Computed values

Crystal & Symmetry & Theory & Remark & Highest zone-center phonon [cm-1] & measured \\
\hline
LaPd & Cmcm & PET-OMAD-S (machine-learned potential) & doubtful: it relaxed to a cell whose proportions differ from the given one's by over 8%; without LO-TO splitting & 121 & - \\
BN & P-6m2 & rev-vdW-DF2 & without LO-TO splitting & 1350 & BN (hexagonal, P63/mmc): highest zone-centre phonon = 1370 cm⁻¹ (Lorentz oscillator parameters from literature infrared data) \\